According to PBE, a 2D slab of W2S3Se (uniaxial strain ε_xx = +2%, x ∥ shortest lattice vector) has an E_strain of 4.477 meV/atom and a uniaxial stress as force per unit width (positive for tension) of 2.448 N/m.
According to PBEsol, Ca4SeTe3 in P-4m2 has an E_form of -1.47 eV/atom.
According to PBEsol, Sr4ScNbO8 in C2/m has a computed min. direct gap of 2.379 eV.
According to PET-MAD-S 1.6 (machine-learned potential), TaHf2C3 in P-3m1 has an arithmetic mean of the Voigt and Reuss shear moduli of 162.7 GPa, an E_VRH of 396.2 GPa, a c11 of 445.5 GPa, a c12 of 117.1 GPa, a c13 of 144.9 GPa and a c33 of 399.6 GPa.
Measurements on unstrained PbZrO3 (Amm2) find a volume of 14.36 Å³/atom (diffraction). According to PET-OMat-S (machine-learned potential), PbZrO3 in Amm2 (-0.75% uniaxial strain along [010]) has a V/N of 15.0 Å³ per atom.
At the LDA level, Na5LiSe6 in P-62m (at a pressure of 3 GPa) shows a density of states N(E) averaged over approximately E_F ± 0.4 eV of 0.360 states/eV per atom.
According to mBJ, Li2HfMoO6 in R-3 has a directional harmonic mean hole mass ⟨1/m_h*⟩⁻¹ of 2.352 mₑ.
According to PBEsol, Ga3InSb4 in P-43m has an incompressibility of 49 GPa.
At the r2SCAN level, La7Rh3 in P63mc shows a V/N of 29.4 Å³ per atom.
According to PET-OMat-S (machine-learned potential), ZrSi6C7 in I-4m2 (remark: without LO-TO splitting) has a top zone-centre optical mode of 868 1/cm.
According to PBE+D3(BJ), Si2CGe in P-4m2 ((001) plane strained biaxially by -1%) has a density of states N(E) averaged over approximately E_F ± 0.2 eV of 0.221 states/eV per atom, an E_strain of 2.253 meV/atom and a mean in-plane normal stress in the tension-positive convention of -2.059 GPa.
At the PBE level, Sr3Ti2SnO9 in P4/mmm (ε_[100] = +2.4%, uniaxial) shows a V/N of 13.0 Å³ per atom.
At the PBE level, InGa7PAs7 in Cm shows an E_form of -0.32 eV/atom.
At the MACE-MPA-0 (machine-learned potential) level, Ag3Cu3Al2 in R-3m (remark: without LO-TO splitting) shows a top zone-centre optical mode of 234 1/cm.
At the PBE+D2 level, In3AlO6 in R3 ((0001) plane strained biaxially by -2.4%) shows a computed energy gap of 2.00 eV.
According to HSE06@PBE, TaSbO5 in Pm has a computed min. direct gap of 3.380 eV.